Simulation summary

At the rVV10 level, an ultrathin sheet of HgTeCl in P-1, triclinic (3 layers thick) shows an effective mass of electrons of 0.15 m_0.
According to MACE-MPA-0 (machine-learned potential), MoRh3Al2 in P4/mmm has a volume of 13.9 Å³ per atom.
According to LDA, the Si2CSn (1 0 0) surface in Fmm2, orthorhombic (film thickness 5.5 Å) has a theoretical direct gap E_g,dir of 0.449 eV.
According to PET-OMat-S (machine-learned potential), the (100) surface of PdTe5 in P2/m (10.2 Å film) has a surface energy γ of 0.18 J/m^2.
At the SCAN level, VS2 (vanadium(IV) sulfide) in P6_3mc, hexagonal shows a density of states N(E) averaged over approximately E_F ± 0.4 eV of 0.597 states/eV per atom.
At the PET-OMat-S (machine-learned potential) level, Sn3Ge3S4Te2 in Cm, monoclinic shows a formation energy per atom of -0.26 eV/atom.
According to HSE, monoclinic WO3 in P21/c (remark: doubtful) has a formation energy per atom of -2.12 eV/atom. Experiment gives it a formation enthalpy of -842.9 kJ/mol.
At the HISS level, the Nb8Co (1 0 0) surface in I4/mmm, tetragonal (film thickness 9.6 Å) (remark: doubtful) shows a work function Φ of 3.72 eV.
At the WC level, a neutral P_S center (site 3 of 3) in a sheet of AgP2VS6 (20-atom supercell) (remark: not the ground state) shows a density of states N(E) averaged over approximately E_F ± 0.4 eV of 0.336 states/eV per atom and an electron spin polarization in an energy window around E_F of 30.94 %.
At the GGA-PBEsol level, the AgCuAl2Te4 (1 0 0) surface in I-42m, tetragonal (film thickness 6.1 Å) shows a surface energy γ of 0.73 J/m^2.
According to optPBE-vdW, Y2PdAu3Ga4 in P-4m2, tetragonal has a density of states N(E) averaged over approximately E_F ± 0.4 eV of 0.483 states/eV per atom.
At the PET-MAD-S 1.6 (machine-learned potential) level, TaV2N3 in R32, rhombohedral shows a v_t (polycrystal) of 5.049 km/s and a Debye temperature Θ_D from the average sound velocity of 785.0 K.
At the optPBE-vdW level, a neutral H_i center in LaIrCu in C2/m, monoclinic (36-atom supercell) shows a density of states N(E) averaged over approximately E_F ± 0.4 eV of 0.524 states/eV per atom.
At the r2SCAN+rVV10+SOC level, a Zr_Ca center in Ca2IrPt3Si4 in C222, orthorhombic (1 of 6 replaced) (remark: doubtful: it includes the strain energy of another functional's geometry) shows a substitution energy of 0.23 eV.
According to GGA-PBEsol, a Li_Mg center in ScGaMgO4 in R3m, rhombohedral (1 of 4 replaced) has a substitution energy of 3.79 eV.
According to HSE, a neutral V_Ge center (next to 1 Ge and 3 Si) in SnGe2Si13 in Cm, monoclinic (32-atom supercell) (remark: doubtful: the cell, or its vacuum, may be too small for this result) has a theoretical widest gap in the density of states around E_F of 0.651 eV and a theoretical highest occupied to lowest unoccupied eigenvalue gap of 0.651 eV.
At the r²SCAN level, a neutral Pd vacancy in SrPd4Ag in F-43m (24-atom cell) shows an average outward displacement of the defect's nearest neighbors of 0.009 angstrom and a displacement d_max of the most displaced host atom of 0.136 angstrom.
At the HSE level, a neutral Si_i center in SnGeSi4N8 in I-4, tetragonal (56-atom supercell) shows a displacement d_max of the most displaced host atom of 0.948 angstrom.
At the r²SCAN level, Te substituting for S (next to 2 Ca and 4 Ge) in Ca3GeS4 in Pmm2 (1 in 16) shows a substitution energy of 0.91 eV.
At the GGA-PBEsol level, SrCa2Au in P4/mmm, tetragonal shows a density of states N(E) averaged over approximately E_F ± 0.4 eV of 0.880 states/eV per atom.
According to HSE, Hf5TiTe6 in P-62m, hexagonal has a formation energy per atom of -0.81 eV/atom.
According to LDA, a Zn_Cu center in TaNb4Cu4Si4 in I4/m, tetragonal (1 of 8 replaced) has a density of states N(E) averaged over approximately E_F ± 0.4 eV of 0.325 states/eV per atom.
According to r²SCAN, ScTaO4 (scandium orthotantalate) in Pmn2_1, orthorhombic has a cell length a of 3.919 angstrom, a b of 6.332 angstrom and a unit cell dimension c of 9.413 angstrom.
According to rev-vdW-DF2, Hf2TeSH2Br2 in Pm, monoclinic has a theoretical E_g of 1.47 eV.